A substitutional Sb impurity at the Si site (SbSi) in Y2Cr2CSi2 (C2/m) (1 in 8) was studied in r2SCAN meta-GGA, where its density of electronic states g(E) within roughly 0.4 eV on either side of the Fermi level equals 0.516 states/eV per atom. Within HSE06 hybrid DFT, the (0001) surface of CaIrO3 (R-3) (19.4 Å film) is found to have a net spin moment of 0.20 μB/atom. The (110) face of CuInSn (F-43m) (17.8 Å film) was studied in HSE06 hybrid DFT (remark: doubtful), where its density of electronic states g(E) within roughly 0.2 eV on either side of the Fermi level equals 0.269 states/eV per atom. Within HSE06 hybrid DFT, Pt8Ni (I4/mmm) is found to have a calculated energy band gap of 0.00 eV. Within BLYP, a substitutional Bi impurity at the Sr site (BiSr) in BaSr2AlO4F (I4/mcm) (1 in 8) (remark: doubtful: it includes the strain energy of another functional's geometry) is found to have a substitutional energy of 6.62 eV. Ni3Cu (C2/m) was studied in GGA-PBEsol, where its density of electronic states g(E) within roughly 0.4 eV on either side of the Fermi level equals 1.280 states/eV per atom, its spin polarisation in the vicinity of the Fermi level equals -56.24 % and its highest spin moment of any atom equals 0.666 μ_B. Ti4InBiN2 (P-6m2) was studied in r2SCAN meta-GGA, where its lattice parameter a equals 3.213 Å, its cell length c equals 13.44 Å, its calculated density equals 7.513 g/cm^3, its mean NN distance equals 2.331 Å and its minimum interatomic distance equals 2.108 Å. Within r2SCAN meta-GGA, SrMoWS6 (C2) is found to have a conduction-band effective mass of 0.55 m₀. Neutral In on the Zn site (InZn) in Ca3Au4Zn2In2 (P-3m1) (33-atom cell) was studied in r2SCAN meta-GGA, where its mean outward relaxation of the nearest neighbours around the defect equals 0.061 Å and its maximum atomic displacement in the host lattice equals 0.132 Å. The (100) face of Ca3Ag2F8 (P2/m) (6.7 Å film) was studied in DFT-LDA, where its CBM depth below vacuum equals 4.25 eV. CsRb2I3Br6 (C2/m) was studied in PBEsol+D3(BJ) (remark: doubtful: it includes the strain energy of another functional's geometry), where its heat of formation equals -1.58 eV/atom. MgAg2GeSe4 (I-4) was studied in GGA-PBEsol, where its heat of formation equals -0.42 eV/atom. Within HSE06 hybrid DFT, NbAu (Cmme) (remark: doubtful: it includes the strain energy of another functional's geometry) is found to have a heat of formation of -0.12 eV/atom. Within DFT-LDA, the (001) face of FePt2 (I4_1/amd) (5.7 Å film) (remark: doubtful: it includes the strain energy of another functional's geometry) is found to have a surface energy of 3.13 J/m^2. zinc indium selenide (P3m1) was studied in r²SCAN+D3(BJ), where its V/N equals 26.1 Å³ per atom. Experimentally, ZnIn2Se4 (I-4) has a volume of 26.60 Å³/atom (diffraction). Within HSE06 hybrid DFT, Cl substituting for S (site 2 of 3) in Mg2Cd3S3Se2 (Imm2) (1 in 9) is found to have a calculated widest band gap in the vicinity of the Fermi level of 1.925 eV and a calculated energy gap between occupied and unoccupied states of 0.000 eV.